First-principles data

| compound | symmetry | system | method | remark | result | expt. |
|---|---|---|---|---|---|---|
| MnFeAuAl | F-43m, cubic | - | GGA-PBEsol | doubtful | electronic DOS in a window of about ±0.2 eV centered on the Fermi energy 0.401 states/eV per atom; spin polarisation near the Fermi level 52.91 % | - |
| rock-salt indium nitride | Fm-3m, cubic | (001)-plane biaxial strain: +1.5%, cell clamped out of plane | GGA-PBE | doubtful | electronic DOS in a window of about ±0.2 eV centered on the Fermi energy 0.028 states/eV per atom | - |
| MoNbN2 | P-6m2 | +3.38% shear strain between [0001] and [11-20] | GGA-PBEsol | - | electronic DOS in a window of about ±0.2 eV centered on the Fermi energy 0.432 states/eV per atom; average Fermi velocity 4.036 10⁵ m/s; strain energy 3.839 meV/atom; stress in shear 3.836 GPa | - |
| KNaPbN2 | P-4m2, tetragonal | ε_[110] = -0.75%, uniaxial | GGA-PBE | doubtful | electronic DOS in a window of about ±0.2 eV centered on the Fermi energy 0.131 states/eV per atom | - |
| rock-salt titanium nitride | - | - | GGA-PBE | - | electronic DOS in a window of about ±0.2 eV centered on the Fermi energy 0.427 states/eV per atom; average Fermi velocity 6.993 10⁵ m/s; shear modulus (VRH average) 186.8 GPa; E_VRH 457.8 GPa; C11 578.9 GPa; C12 127.5 GPa | shear modulus = 192 GPa (cubic), Young's modulus = 340 GPa, C11 = 625 GPa (cubic), C12 = 165 GPa (cubic) |
| MoNbSe4 | P-6m2, hexagonal | - | GFN1-xTB (tight binding) | - | electronic DOS in a window of about ±0.2 eV centered on the Fermi energy 0.806 states/eV per atom | - |
| ZnGeN2 (zinc germanium nitride) | P-6m2, hexagonal | same cell size and shape as ZnSiN2 | optB88-vdW | - | electronic DOS in a window of about ±0.2 eV centered on the Fermi energy 0.279 states/eV per atom; average Fermi velocity 4.086 10⁵ m/s | - |
| Pt3Si3BC | Amm2 | - | GGA-PBE | doubtful | electronic DOS in a window of about ±0.2 eV centered on the Fermi energy 0.453 states/eV per atom | - |
| PtVGeSi | Pm, monoclinic | +3% (001) biaxial strain | SCAN | - | electronic DOS in a window of about ±0.2 eV centered on the Fermi energy 0.586 states/eV per atom | - |
| TaPb2CGe2 | P3m1 | at 0.5 GPa | GGA-PBEsol | - | electronic DOS in a window of about ±0.2 eV centered on the Fermi energy 0.465 states/eV per atom | - |
| YZnTlC2 | P-4m2, tetragonal | same cell size and shape as ScZnTlC2 | LDA (VWN) | doubtful | electronic DOS in a window of about ±0.2 eV centered on the Fermi energy 0.308 states/eV per atom | - |
| ZnNTe3 | C2/m | - | PBE+D3(BJ) | - | electronic DOS in a window of about ±0.2 eV centered on the Fermi energy 0.507 states/eV per atom | - |
| L10 CoPt | P4/mmm, tetragonal | - | TPSS | - | electronic DOS in a window of about ±0.2 eV centered on the Fermi energy 0.956 states/eV per atom; average Fermi velocity 4.024 10⁵ m/s; spin polarisation near the Fermi level -62.69 %; max. atomic spin moment m_s 2.034 μ_B | ordered moment = 1.7 μB (for Co, on a powder) |
| LaYTi2S6 | Fm-3m | - | revPBE | - | electronic DOS in a window of about ±0.2 eV centered on the Fermi energy 0.468 states/eV per atom | - |
| HfTaSe4 | P2/m, monoclinic | -2.4% (100) biaxial strain | LAK | - | electronic DOS in a window of about ±0.2 eV centered on the Fermi energy 0.295 states/eV per atom | - |
| TlGaBi2 | P4/mmm, tetragonal | at a pressure of 3 GPa | GGA-PBE | doubtful | electronic DOS in a window of about ±0.2 eV centered on the Fermi energy 0.434 states/eV per atom | - |
| EuPd2Si2 | I4/mmm, tetragonal | - | PW91 | doubtful | electronic DOS in a window of about ±0.2 eV centered on the Fermi energy 1.000 states/eV per atom; spin polarisation near the Fermi level 38.35 % | - |
| CaZn2PAs | P2/m | - | GGA-PBE | - | electronic DOS in a window of about ±0.2 eV centered on the Fermi energy 0.266 states/eV per atom | - |
| Zr2Ta3 | R-3m, rhombohedral | - | revTPSS | - | electronic DOS in a window of about ±0.2 eV centered on the Fermi energy 1.616 states/eV per atom | - |
| rock-salt silicon carbide | Fm-3m, cubic | ε_[111] = +3.6%, uniaxial | PBE+D3(BJ) | - | electronic DOS in a window of about ±0.2 eV centered on the Fermi energy 0.148 states/eV per atom; strain energy 21.43 meV/atom; uniaxial stress (+ tensile, − compressive) 23.37 GPa | - |
| TiNi4Al | F-43m, cubic | -2.4% (001) biaxial strain | WC | - | electronic DOS in a window of about ±0.2 eV centered on the Fermi energy 0.855 states/eV per atom | - |
| WCoCuAl | Pmm2 | - | GGA-PBEsol | - | electronic DOS in a window of about ±0.2 eV centered on the Fermi energy 0.552 states/eV per atom; average Fermi velocity 3.659 10⁵ m/s | - |
| V2MnFe | P4/mmm, tetragonal | - | vdW-DF-cx | - | electronic DOS in a window of about ±0.2 eV centered on the Fermi energy 0.968 states/eV per atom; average Fermi velocity 2.485 10⁵ m/s; spin polarisation near the Fermi level 42.01 %; max. atomic spin moment m_s 0.583 μ_B | - |
| CuRhP | P-62m, hexagonal | same cell size and shape as CuCoP | DFT-LDA | - | electronic DOS in a window of about ±0.2 eV centered on the Fermi energy 0.451 states/eV per atom | - |